Simulation summary

Experiment gives unstrained BaZrO3 (cubic perovskite, Pm-3m) a band gap of 4.74 eV (UV-visible transmittance). HSE06@PBE gives cubic BaZrO3 in Pm-3m (+0.8% biaxial strain in the (110) plane) a calculated band gap of 4.89 eV.

rVV10 predicts that MnCoNi2B2 in Fmm2 has a density of states within about 0.2 eV of the Fermi level of 0.872 states/eV per atom, a spin polarisation near the Fermi level of -1.43 % and a largest spin moment on one atom of 1.990 μB.

PET-OMat-S (machine-learned potential) gives orthorhombic FeCoPt₂ in #65 a volume of 13.7 Å³ per atom.

As measured, GaN (P63mc) has a volume of 11.52 Å³/atom (diffraction). DFT (LDA) gives wurtzite GaN in P63mc a volume of 11.1 Å³ per atom.

DFT-PBEsol gives orthorhombic Ge₂SbS₂I₃ in #63 (at 0.5 GPa) a calculated band gap of 0.65 eV.

DFT (LDA) gives orthorhombic AuCu₂Sn in #59 (under +2.25% shear between [001] and [010]) a density of states within about 0.2 eV of the Fermi level of 0.262 states/eV per atom.

PET-OMat-S (machine-learned potential) gives half-Heusler titanium cobalt antimonide in #216 (biaxially strained by -1.2% in the (111) plane) an energy relative to the unstrained cell of 3.686 meV/atom and a mean in-plane stress, positive in tension of -2.961 GPa.

DFT-r2SCAN predicts that tetragonal FePt₂Ni in #123 (remark: not the ground state) has a volume of 13.5 Å³ per atom.

DFT-PBE gives a 2D slab of tin(IV) oxide an ionization potential of 8.33 eV.

DFT (LDA) gives Ti5CN4 in R-3m (on the lattice of Hf5CN4) a density of states within about 0.2 eV of the Fermi level of 0.496 states/eV per atom.

In experiments on YN (Fm-3m), the volume is 14.50 Å³/atom (diffraction). DFT-PBE predicts that hexagonal yttrium(III) nitride in #194 (from an initial WZ structure) has a volume of 17.3 Å³ per atom.

PET-OMat-S (machine-learned potential) predicts that rhombohedral magnesium silicon nitride in #160 has a volume of 11.1 Å³ per atom.

DFT (LDA) gives cubic Ba₂OsInO₆ in #225 (remark: not the ground state) a largest spin moment on one atom of 1.561 μB.

PBE+D3 gives monoclinic AgCuIn in #8 (biaxially strained by +3% in the (001) plane) a density of states within about 0.4 eV of the Fermi level of 0.245 states/eV per atom.

Experiment gives unstrained Sb2Te3 (R-3m) a band gap of 0.28 eV. LDA (VWN) predicts that Sb2Te3 in R-3m (-0.5% biaxial strain in the (0001) plane) has a calculated band gap of 0.00 eV.

vdW-DF predicts that monoclinic Li₂LaBiS₄ in #12 (remark: doubtful) has a hole mass (harmonic mean over directions) of 0.582 m_e.